DFT results

ScPtBi (space group F-43m) by DFT-HSE06 → computed band gap 0.00 eV
K3OCl (space group R-3, #148) by DFT-HSE06 → computed band gap 2.42 eV
Li2ZnTiO4 (space group C2221, #20) by DD-r²SCANH with spin-orbit coupling → computed band gap 7.39 eV
Li3B2Cl9 (space group P-1, #2) by r²SCAN+rVV10 → computed band gap 3.76 eV
LiCa2AlGe2 (space group P3m1, #156) by DFT-r2SCAN → computed band gap 0.00 eV
MnSiN2 (space group Pna21, #33) by DFT-HSE06 → computed band gap 3.87 eV; vs observed: band gap 3.5 eV (powder, diffuse reflectance)
Hf3ZrCl4 (space group Pm) by DFT-HSE06 → computed band gap 0.00 eV
La3Sb (space group Pm-3m, #221) by DFT-PBE → computed band gap 0.00 eV
KNa2BP2 (space group I4/mmm, #139) by DFT-HSE06 → computed band gap 2.50 eV
MnCrS2 (space group C2/m) by DFT-HSE06 → computed band gap 1.67 eV
AlN (space group F-43m) by DFT-HSE06 → computed band gap 4.55 eV; vs observed: band gap 5.34 eV (zincblende)
inverse spinel Mg2SnO4 (space group Imma) by DFT-r2SCAN → computed band gap 3.46 eV
Li2ZnO2 (space group Pna21) by DFT-HSE06 → computed band gap 3.92 eV
CuFe3S5 (space group P21) by DFT-r2SCAN → computed band gap 0.55 eV
BaY2O4 (space group Pnma, #62) by DFT-r2SCAN → computed band gap 3.86 eV
Th3Sc (space group Pm-3m, #221) by DFT-r2SCAN → computed band gap 0.00 eV
LiNpF6 (space group Fm-3m) by DFT-r2SCAN → computed band gap 1.26 eV
perovskite KCoF3 (space group Pm-3m, #221) by DFT-r2SCAN → computed band gap 1.83 eV
ZnNi3O4 (space group Pm-3m) by DFT-r2SCAN → computed band gap 2.14 eV
CsAu2P (space group I41/amd, #141) by DFT-HSE06 → computed band gap 1.75 eV
CsGaSn2S6 (space group P1, #1) by DFT-HSE06 → computed band gap 3.12 eV
Li2B2Se5 (space group C2/c, #15) by DFT-HSE06 → computed band gap 2.51 eV
RbPb2F5 (space group I4/mcm, #140) by DFT-HSE06 → computed band gap 5.23 eV
Ba4SnTeS4 (space group P21/m, #11) by DFT-r2SCAN → computed band gap 0.74 eV
Tl4AuBr3 (space group I-43m, #217) by DFT-HSE06 → computed band gap 0.91 eV
MnZrCl6 (space group R-3, #148) by r²SCAN+U → computed band gap 3.25 eV
Er2CuGe4O12 (space group P-1, #2) by DFT-PBE (remark: 4f levels left out) → computed band gap 1.09 eV
CsPbF3 (space group R3c, #161) by DFT-r2SCAN → computed band gap 4.10 eV
K2NbO3F (space group I4mm, #107) by DFT-HSE06 → computed band gap 3.08 eV
wulfenite (PbMoO4) by DFT-PBE → computed band gap 2.83 eV
K2Ag2ZrTe4 (space group C222, #21) by DFT-HSE06 → computed band gap 1.97 eV
BaReO3N (space group P41) by DFT-HSE06 → computed band gap 4.71 eV